At the DFT (r2SCAN) level, Al₂NbW₅ intermetallic (space group No. 65) shows a volume per atom of 15.9 Å³ per atom. According to sX-LDA, nickel zirconium tin oxide (Ni₂ZrSnO₆) (space group No. 146) (spins antiparallel between neighbouring (0001) planes) has a magnetic moment per atom of 0.00 μ_B/atom. According to DFT (PBEsol), Nb₃Co₈Ag intermetallic (space group No. 156) (at 12 gigapascals) has a volume per atom of 11.6 Å³ per atom. According to PBE0, Ta4Rh5P5 (space group I-4) (at 4 GPa) has a computed electronic band gap of 2.31 eV. At the hybrid DFT (HSE06) level, Au₄In intermetallic (space group No. 87) shows a computed electronic band gap of 0.00 eV. According to hybrid DFT (HSE06), Zr₃Ti₃Ga₂ intermetallic (space group No. 187) (in the Zr₃Ti₃Sn₂ lattice) (remark: doubtful: the average over energy may be far from the value at the Fermi level itself, and can even change the other way) has an electronic density of states near the Fermi level (within about 0.2 eV) of 0.353 states/eV per atom. According to MACE-MPA-0 (machine-learned potential), Nb₅Pb intermetallic (space group No. 65) (+0.5% isotropic strain within the (010) plane) has a volume per atom of 19.1 Å³ per atom. According to mBEEF, lead cadmium tin sulfide (Pb₂CdSn₂S₅) (space group No. 166) (remark: doubtful) has a conduction-band effective mass of 0.29 m₀. According to DFT (PBEsol), In₅PAs₄ (space group No. 166) (remark: doubtful) has an electronic density of states near the Fermi level (within about 0.2 eV) of 0.507 states/eV per atom. According to DFT (PBEsol), cesium uranium oxide (Cs₂UO₄) (space group No. 65) (uniaxial [100] strain of +2%) has a computed electronic band gap of 1.98 eV. At the DFT (r2SCAN) level, cubic Hf3N4 (space group I-43d) (+3% biaxial strain in the (110) plane) shows a volume per atom of 11.2 Å³ per atom. When unstrained Hf3N4 (I-43d) is measured, the volume is 10.75 Å³/atom (diffraction). According to M08-HX, LiSbS₂ (space group No. 62) (at 3 gigapascals) has a computed minimum direct energy gap of 4.919 eV and a median of the energy distribution of optical transitions of 7.731 eV. According to OFR2, chalcopyrite CdSiP₂ (ε_biax = +1.5% in the (001) plane, all other strains zero) has a conduction-band effective mass of 0.36 m₀. According to hybrid DFT (HSE06), zirconium indium carbide (Zr₅In₂C₃) (space group No. 166) has a computed electronic band gap of 0.00 eV. According to DFT-LDA, Na2LiPSe4 (space group I-4) has a harmonic mean of the directional hole effective masses of 0.797 m₀. According to HSE06+D3(BJ), C2Br3N (space group P21/c) (at 1.5 GPa) has a computed electronic band gap of 4.42 eV. At the DFT (r2SCAN) level, TaTiIr₁₀ intermetallic (space group No. 47) (-1% isotropic strain within the (001) plane) shows an a of 3.831 Å, a unit cell dimension b of 3.837 Å, a lattice parameter c of 11.74 Å, a ρ_calc of 20.69 g cm⁻³, a mean nearest-neighbor separation of 2.703 Å and a shortest Ti–neighbor distance in the first coordination shell of 2.690 Å. At the DFT (PBEsol) level, mercury oxide (HgO) (space group No. 186) shows a spectral reflectance at 589 nm of 23.93 %, a refractive index at 589 nm of 2.430, an absorption index k at 589 nm of 1.006, a refractive index at 193 nm of 2.032 and an absorption index k at 193 nm of 0.610. Experimentally, HgO (yellow, Pnma) has a refractive index of 2.37. According to r2SCAN+SOC, CaIrGeSn (space group No. 36) (at 2 gigapascals) has a computed electronic band gap of 0.00 eV. At the DFT (r2SCAN) level, Y2V2CSi2 (space group C2/m) shows an E_form of -0.73 eV atom⁻¹. At the hybrid DFT (HSE06) level, zirconium titanium silicide (ZrTiSi) (space group No. 189) (remark: without LO-TO splitting) shows an ω_max(Γ) of 446 1/cm. At the HLE17 level, silver gold bismuth oxide (AgAu₃Bi₄O₈) (space group No. 44) shows a conduction-band effective mass of 0.53 m₀. At the r2SCANh level, Cs3Na6SbAs2O12 (space group I222) shows a computed minimum direct energy gap of 4.356 eV. According to DFT (PBEsol), magnesium iron hydride (Mg₂FeH₆) (space group No. 225) has a strong optical absorption onset E_onset at 10 μm⁻¹ of 3.073 eV, a spectral reflectance at 589 nm of 19.97 %, a refractive index at 589 nm of 2.616, an absorption index k at 589 nm of 0.003, a refractive index at 193 nm of 2.637 and an absorption index k at 193 nm of 1.562.